r²SCAN predicts that Au₂TiMoO₆ (space group #123) (same cell size and shape as Ag₂TiMoO₆) (remark: doubtful) has a DOS within ~0.2 eV of E_F of 0.197 states/eV per atom.
revTPSS predicts that In₂AlP₂As (space group #156) has an electron band mass of 0.08 m0.
GGA-PBEsol predicts that CaGa₂Al₂ (space group #12) (same cell size and shape as SrGa₂Al₂) has a computed bandgap energy of 0.00 eV.
LDA predicts that Al₇P₃As₂Sb₂ (space group #160) (remark: doubtful: it includes the strain energy of another functional's geometry) has an enthalpy of formation of -0.38 eV/atom.
SCAN predicts that fluorite-type CoSi2 (space group Fm-3m) (at 12 GPa) (remark: without LO-TO splitting) has a highest Γ-point phonon frequency of 386 1/cm.
revPBE+D3(BJ) gives indium(III) antimonide (space group #59) (+1% equibiaxial strain in (100), other strain components zero) a DOS within ~0.2 eV of E_F of 0.591 states/eV per atom, a ⟨v_F⟩ of 8.163 10⁵ m/s, an E_strained − E_unstrained of 2.135 meV atom⁻¹ and a mean in-plane stress σ_∥ (positive = tensile) of 0.968 GPa.
GGA-PBEsol predicts that calcite-type nickel(II) carbonate (ferromagnetic (0001) planes stacked antiferromagnetically) has a highest spin magnetic moment among all atomic sites of 1.527 μB. When NiCO3 (R-3c) is measured, the ordered moment is 1.9 μB (for Ni, at 4.5 K, by neutron diffraction, on a powder).
GGA-PBEsol predicts that CdZn₂PAs (space group #99) (same cell size and shape as PbZn₂PAs) has a DOS within ~0.2 eV of E_F of 0.266 states/eV per atom.
PET-OMat-S (machine-learned potential) predicts that RbZr₂PCl₆ (space group #123) (remark: without LO-TO splitting) has a highest Γ-point phonon frequency of 290 1/cm.
r²SCAN gives Cd₅Zn₃S₄Se₄ (space group #8) a m_h* (harmonic average over directions) of 0.339 m0.
r²SCAN predicts that sulphur (space group #221) has a density ρ of 3.138 g/cm^3, a mean nearest-neighbour distance of 2.569 Å, a cell length a of 2.569 Å and an average nearest-neighbor distance at the 6-coordinate S site of 2.569 Å. When S (rhombic α, Fddd) is measured, the density is 2.07 g/cm³ (293 K).
r²SCAN predicts that Fe₅BiO₈ (space group #166) has a magnetic moment per atom of 0.21 Bohr magnetons per atom.